Al2 B6 Ni1 [#12]
functional: PW91
calculated bandgap: 0.00 eV

B2 Rh6 Sn5 [#189], -0.8% strain applied along the [11-20] axis
functional: SevenNet-l3i5 (machine-learned potential)
V/N: 16.7 Å3/atom
experiment: unstrained B2 Rh6 Sn5 (P-62m): volume = 15.92 Å³/atom (diffraction)

MnCoNi2 [F-43m]
functional: PET-OMat-S (machine-learned potential)
Voigt–Reuss–Hill shear modulus: 46.51 GPa
Hill-averaged Young's modulus: 127.3 GPa
elastic tensor component C11: 170.0 GPa
elastic tensor component C12: 157.9 GPa
elastic tensor component C44: 127.5 GPa
Poisson's ratio (Hill): 0.369

Al2 Ga1 N3 [#71], under uniaxial strain of +1.6% in the [100] direction, other dimensions fixed
functional: PBEsol
mean nearest-neighbour distance: 2.041 angstrom
minimum first-shell distance around N: 2.035 angstrom
maximum distance from N to its first-shell neighbors: 2.106 angstrom